First-principles data

Ag₄Y₃SbO₄S₄ in I4mm, tetragonal by SevenNet-0 (machine-learned potential) -> volume 17 Å³ per atom
Pd₈Te in I4/mmm, tetragonal, [110] axis strained uniaxially by +0.75% by PBEsol -> volume 15 Å³ per atom
ScAg₅ in C2/m, monoclinic by SevenNet-0 (machine-learned potential) -> volume 18 Å³ per atom
SnGe₄Te₅ in Cm, monoclinic, [100] axis strained uniaxially by -1% by PBEsol -> volume 27 Å³ per atom
Y₂Ni₅Si₂ in P4/mmm, tetragonal by SevenNet-l3i5 (machine-learned potential) -> volume 15 Å³ per atom
InBiO2 in C2/c by MACE-MPA-0 (machine-learned potential) -> volume 17 Å³ per atom
γ-N, at p = 1 GPa by r2SCAN+D3(BJ) (remark: doubtful: two programs disagree under rVV10) -> volume 18 Å³ per atom
Mg₃Hg₃Se₄Te₂ in P3m1, trigonal by r²SCAN -> volume 30 Å³ per atom
MnFe₇ in I4/mmm, tetragonal by MEAM (force field) -> volume 12 Å³ per atom
Ba4PbO5 in I4/m by rSCAN -> volume 20 Å³ per atom
Ge₇Si₄C₃ in R3m, rhombohedral, +0.8% (0001) biaxial strain by r²SCAN -> volume 17 Å³ per atom
Rb₂H₄AsPO₈ in C2, monoclinic by MACE-MPA-0 (machine-learned potential) -> volume 15 Å³ per atom
Y₂TiN₃ in Cmmm, orthorhombic by r²SCAN -> volume 13 Å³ per atom
NbNiAs in P6̄2m, hexagonal by SevenNet-0 (machine-learned potential) -> volume 14 Å³ per atom
thortveitite-type In₂Ge₂O₇, -2.4% (100) biaxial strain by r²SCAN -> volume 13 Å³ per atom; vs experiment: unstrained In2Ge2O7 (C2/m): volume 12.73 Å³/atom (300 K, diffraction)
CsBaH₃ in Pm3̄m, cubic by LAK -> volume 28 Å³ per atom
MnP-type IrSi by LDA -> volume 14 Å³ per atom; vs experiment: volume 13.99 Å³/atom (diffraction)
CdIrNiGa in F4̄3m, cubic by r2SCAN-L -> volume 15 Å³ per atom
NiAgCuAl in Pmmm, orthorhombic, +2% (001) biaxial strain by r²SCAN -> volume 13 Å³ per atom
MoF₆ in P3̄1m, trigonal, at p = 0.5 GPa by vdW-DF2 -> volume 14 Å³ per atom; vs experiment: MoF6 (Pnma) at ambient pressure: volume 14.16 Å³/atom (diffraction)
In₂Tl₂Al₃P₇ in R3m, rhombohedral by SevenNet-0 (machine-learned potential) -> volume 25 Å³ per atom
Ca₃Sc₂O₆ in I4/mmm, tetragonal by r²SCAN -> volume 14 Å³ per atom
In₂Al₄As₅Sb in P3m1, trigonal by r²SCAN -> volume 26 Å³ per atom
CO2 in P42/mnm by PET-MAD-S 1.6+D3(BJ) (machine-learned potential) -> volume 14 Å³ per atom; vs experiment: CO2 (Pa-3): volume 14.82 Å³/atom (150 K, diffraction)
Zr₂TiSn₂Se₁₀ in P3m1, trigonal, [11̄00] axis strained uniaxially by -2.4% by HSE06+D3 -> volume 25 Å³ per atom
Ca₂Cu₂AsSb in P6̄m2, hexagonal by PBEsol -> volume 21 Å³ per atom
HfZr₂Se₆ in P3̄1m, trigonal, P3̄1m site ordering, fraction of unlike pairs = 67% by PET-OMat-S+D3(BJ) (machine-learned potential) -> volume 24 Å³ per atom
Mo₂IrPt₅ in Amm2, orthorhombic, +1% (001) biaxial strain by r²SCAN -> volume 15 Å³ per atom
Ru₃Ni₂Cu in P4mm, tetragonal, -1.5% (001) biaxial strain by PBEsol -> volume 12 Å³ per atom
C₉H₅N in P1̄, triclinic, at p = 3 GPa by r2SCAN+D4 -> volume 9 Å³ per atom; vs experiment: C9H5N (P-1) at ambient pressure: volume 11.57 Å³/atom (173 K, diffraction)
TeAsI in C2/m, monoclinic by HSE06+D3 -> volume 32 Å³ per atom
anti-K2NiF4-type Ca₄Bi₂O by PET-OMat-S (machine-learned potential) -> volume 27 Å³ per atom